MgSn2 (space group No. 189), keeping the MgIn2 lattice | OFR2 (remark: doubtful) | near-Fermi-level density of states (DOS, window half-width ≈ 0.2 eV) 0.460 states/eV per atom
TaIrPtNi (space group No. 47) | LDA | near-Fermi-level density of states (DOS, window half-width ≈ 0.2 eV) 0.282 states/eV per atom | mean carrier speed at the Fermi energy 3.802 10⁵ m/s
SrAgSn (space group No. 44) | SCAN | near-Fermi-level density of states (DOS, window half-width ≈ 0.2 eV) 0.329 states/eV per atom
Heusler Co2FeSi, +1.5% biaxial strain parallel to (001) | PBEsol | near-Fermi-level density of states (DOS, window half-width ≈ 0.2 eV) 1.156 states/eV per atom | mean carrier speed at the Fermi energy 2.186 10⁵ m/s | spin polarization around the Fermi energy -67.49 % | highest spin magnetic moment among all atomic sites 2.729 μB | strain energy 3.814 meV/atom | average in-plane stress (tensile positive) 3.527 GPa; vs lab value: unstrained Co2FeSi (L2_1 full Heusler, Fm-3m): ordered moment 2.6 μB (for Fe, 300 K, XMCD at L2)
Pd3Zn (space group No. 187), keeping the Cu3Zn lattice | rMS-RPBEl | near-Fermi-level density of states (DOS, window half-width ≈ 0.2 eV) 0.741 states/eV per atom | mean carrier speed at the Fermi energy 4.774 10⁵ m/s
TaPtNi2 (space group I4/mmm) | HSE06 | near-Fermi-level density of states (DOS, window half-width ≈ 0.2 eV) 0.269 states/eV per atom | mean carrier speed at the Fermi energy 6.405 10⁵ m/s
Al4N2PAs (space group R3m) | MS-PBEl | near-Fermi-level density of states (DOS, window half-width ≈ 0.2 eV) 0.082 states/eV per atom
cobalt digermanide (space group No. 225) | PBEsol | near-Fermi-level density of states (DOS, window half-width ≈ 0.2 eV) 0.449 states/eV per atom | mean carrier speed at the Fermi energy 6.115 10⁵ m/s